DFT results

At the PBE level, a neutral K vacancy in KZnLaH6 (P3m1) (54-atom cell, from the pure elements) (remark: doubtful: it includes the strain energy of another functional's geometry) shows a ΔEf of 1.94 eV.

Measurements on Au3In (Pmmn) find a volume of 17.98 Å³/atom (diffraction). At the PBEsol level, Au3In (Pmmn) shows a V/N of 17.8 Å³ per atom.

According to PBE, CaCr2S4 (Fd-3m) has a formation enthalpy of -1.01 eV/atom.

At the PBEsol level, In2Al5AsP6 (Cm) shows a V/N of 22.1 Å³ per atom.

Measurements on the (110) surface of Cu (Fm-3m) find a work function of 4.5 eV (single crystal, (110) face, angle-resolved photoemission). At the LDA level, the (110) surface plane of Cu (11.3 Å thick film) shows a work function Φ of 4.74 eV.

According to PBEsol, a (001) slab of Al2Si2O7 (≈9-Å-thick layer with the outermost Al substituted by Sc, indices in the ordered crystal's lattice basis) has an average nearest-neighbor distance ⟨dNN⟩ of 1.659 Å, a vertical height h between the lowest and highest atoms of 8.269 Å and a distance from a substituted site to the nearest host atom in the film of 1.846 Å.

According to PBEsol+D3(BJ), BaSr3S6 (Imm2) (remark: doubtful) has a CBM effective mass of 0.52 m_e.

According to MACE-MPA-0 (machine-learned potential), a neutral N-site vacancy (site 2 of 3) in Sc4InN5 (R-3m) (supercell size: 30 atoms, reference: pure elements) has a ΔEf of 3.64 eV.

At the r2SCAN level, Co4Al3Fe (Im-3m) shows a N(E) within ~0.4 eV of EF of 0.368 states/eV per atom, a spin polarization P close to the Fermi level of 43.25 % and a largest atomic spin magnetic moment of 2.853 μB.

According to PBEsol, the (11-20) surface plane of Ag2CuAl (P3m1) (4.2 Å thick film) (remark: doubtful) has a N(E) within ~0.2 eV of EF of 0.509 states/eV per atom.

At the PBE level, Co9Cu (Amm2) shows a formation enthalpy of 0.04 eV/atom.

According to r2SCAN, As substituting for P in Cs3P2Cl9 (P-3m1) (1 in 4) has a lattice constant a of 7.429 Å, a unit cell dimension c of 8.903 Å, a mean dopant–neighbour distance over the 3 closest atoms of 2.386 Å and a relative variation of the volume per atom of 0.856 %.

At the PBE0@PBE level, the (001) surface of scheelite-type PbWO4 (I41/a) (14.9 Å film) shows an ionization energy of 8.23 eV.

According to PBE, RhNiPb4 (I422) has a N(E) within ~0.4 eV of EF of 0.663 states/eV per atom, a Hill shear modulus of 27.27 GPa, a Young's modulus E in the Hill approximation of 72.76 GPa, an elastic constant C11 of 119.4 GPa, an elastic constant C12 of 48.15 GPa and an elastic constant C13 of 52.12 GPa.

According to PBE, Ir4PdPtNi2Si8 (Cm) has a V/N of 14.2 Å³ per atom.

At the PBEsol level, LaBiScAlO6 (R3) shows a ρ_calc of 7.137 g/cm³, an average nearest-neighbor distance ⟨dNN⟩ of 2.025 Å, a lattice constant a of 5.522 Å, a unit cell dimension c of 13.63 Å, an average bond length from Bi to its 6 closest atoms of 2.412 Å and an average bond length from La to its 6 closest atoms of 2.523 Å.

In the lab, Ti2O3 (R-3c) shows a volume of 10.53 Å³/atom (diffraction). At the SevenNet-0 (machine-learned potential) level, corundum-type Ti2O3 shows a V/N of 10.6 Å³ per atom.

According to PW91, ScAl5N6 (R3) has a calculated widest band gap in the vicinity of the Fermi level of 3.839 eV and a calculated E_LUMO − E_HOMO of 3.839 eV.

At the PBE+D3(BJ) level, an ultrathin sheet of Pt4SeS7 (P3m1) (3-layer) shows a cleavage energy of 0.63 J m-2.

At the PBE level, HfSn3S4Se4 (Pm) (remark: doubtful: the gap is so narrow that the bands may be inverted) shows a CBM effective mass of 0.47 m_e.

At the PBEsol level, the (001) surface plane of Pb2P2S7 (C2) (21.8 Å thick film) shows an average nearest-neighbor distance ⟨dNN⟩ of 2.170 Å, a film thickness measured between the outermost atomic centers of 20.47 Å and a shortest interatomic contact of 1.965 Å.

At the PBEsol level, NiCuAg (Cmcm) shows an enthalpy of mixing ΔH_mix from the I4/mmm end members NiCu2 and NiAg2 of 50.79 meV atom⁻¹.

According to TPSS, a neutral lattice vacancy in alpha-Zr (P63/mmc) (36-atom host supercell) has a N(E) within ~0.4 eV of EF of 1.126 states/eV per atom.

At the PBEsol level, the (100) surface plane of B27 TiSi (9.7 Å thick film) shows an average nearest-neighbor distance ⟨dNN⟩ of 2.442 Å, a film thickness measured between the outermost atomic centers of 8.073 Å and a shortest interatomic contact of 2.368 Å.